Calculated properties

Compound; Symmetry; Case; Theory; Remark; Result; experiment
Al1 C1 S1 Sc1; Pmm2; neutral Sc-site vacancy, simulation box of 32 atoms; GGA-PBE; doubtful: the result may have an error that comes from the set-up or the analysis; mean outward shift of the defect site's first shell of neighbours 0.419 Å; -
B1 BaTe(110) surface; -; 14.7 Å slab; PET-MAD-S 1.6 (machine-learned potential); -; surface energy 0.6 J/m2; -
Ge1 Si1 Ti1(001) surface; P2/c; 6.0 Å slab; GGA-PBE; -; work function 4.5 eV; -
Al8 Cd2 Ni1 Pt1; P2/m; neutral Al-site vacancy (next to 3 Cd and 1 Pt), supercell size: 24 atoms, reference: pure elements; GGA-PBEsol; -; formation energy 0.4 eV; -
Nb1 Si4 W1; C2/m; -; PET-MAD-S 1.6 (machine-learned potential); -; volume 14 Å³/atom; -
FePd; R-3m; Cr substituting for Fe, 1 in 16; GGA-PBE; -; "lattice constant a 2.726 Å; lattice constant c 13.04 Å; mean distance from the doped site to its 12 nearest neighbours 2.740 Å; change in volume per atom 0.730 %"; -
F2 Pb1(111) surface; Fm-3m; 17.0 Å slab; HSE06@PBE; -; calculated band gap 5.5 eV; bulk F2 Pb1 (Fm-3m): band gap = 5.84 eV (298 K, reflectance)
BaZrO2; R3m; -; MACE-MPA-0 (machine-learned potential); -; volume 20 Å³/atom; -
Bi1 Sb1 Se1 Te2; R3m; sheet, 2-layer; PBE+D3(BJ); -; cleavage energy 0.4 J/m2; -
ordered PbSe0.8Te0.2(110) surface; C2/m; 8.2 Å slab; WC; -; electron affinity 3.8 eV; -
Al2 Ga1 N1 P2(100) surface; Imm2; 7.2 Å slab; GGA-PBEsol; -; "mean distance to the nearest neighbour 2.114 Å; distance between the film's outermost nuclei 6.063 Å; shortest distance between two atoms 1.855 Å"; -
ordered Sc0.5Al0.5N; Cm; Fe incorporated on the Al sublattice, +1.5% equibiaxial strain in (10-10) ∥ cubic {211}, replacing 1 in every 9; PET-OMat-S (machine-learned potential); -; substitution energy 3.4 eV; -
ordered Al0.25In0.25Ga0.5As; P-42m; -; vdW-DF-C09; -; "highest zone-centre vibration of the computed cell 351.8 cm⁻¹; energy of mixing from InGa3As4 and Al3InAs4 in the P-43m structure 2.508 meV/atom"; -
O2 Ru1; P42/mnm; neutral Ru-site vacancy, 24-atom supercell, O-rich conditions; MACE-MPA-0 (machine-learned potential); -; formation energy -0.5 eV; -
S1 Se1 Zr1; C2/m; sheet, 2-layer; DFT-LDA; -; electron effective mass 0.55 m_e; -
Cl1 I1 Ni1; R3m; -; revPBE; -; magnetic moment 0.7 μB/atom; -
monteponite (CdO); -; Cr incorporated on the Cd sublattice, doped with 25% chromium; HSE06 hybrid DFT; -; "calculated widest gap near the Fermi level 0.762 eV; calculated gap between filled and empty levels 0.000 eV; largest spin moment on one atom 3.769 μB"; undoped CdO (Fm-3m): optical gap = 2.1 eV (mostly optical data, may exceed electronic gap)
Al1 Ga1 In1 S6 Sc1; Cm; -; PET-MAD-S 1.6 (machine-learned potential); -; volume 22 Å³/atom; -
ordered AlSe0.5S0.5; -; Cd incorporated on the Al sublattice (next to 1 Al and 3 S) in a sheet, doped with 7.14% cadmium; RPBE; -; "net spin moment of the cell 1 μB; largest spin moment on one atom 0.086 μB"; -
Al1 Hf1; P-6m2; -; r²SCAN+rVV10; -; density of states within about 0.4 eV of the Fermi level 0.875 states/eV per atom; -
tetragonal perovskite PbTiO3; -; F incorporated on the O sublattice (2-fold site), substituted fraction x = 1/18; GGA-PBE; -; "lattice constant a 3.873 Å; lattice constant c 4.667 Å; mean distance from the doped site to its 2 nearest neighbours 2.116 Å; change in volume per atom -0.442 %"; -
C8 Mo1 Si7; R3m; N incorporated on the C sublattice (site 1 of 8), doped with 12.5% nitrogen; r2SCAN meta-GGA; -; density of states within about 0.4 eV of the Fermi level 0.179 states/eV per atom; -
F1 K1 Nb4 O5; P4/mmm; -; LAK; -; density of states within about 0.4 eV of the Fermi level 0.180 states/eV per atom; -
O6 Pb1 Sc2 Sn1; R3; -; vdW-DF2; -; "calculated widest gap near the Fermi level 2.365 eV; calculated gap between filled and empty levels 2.365 eV"; -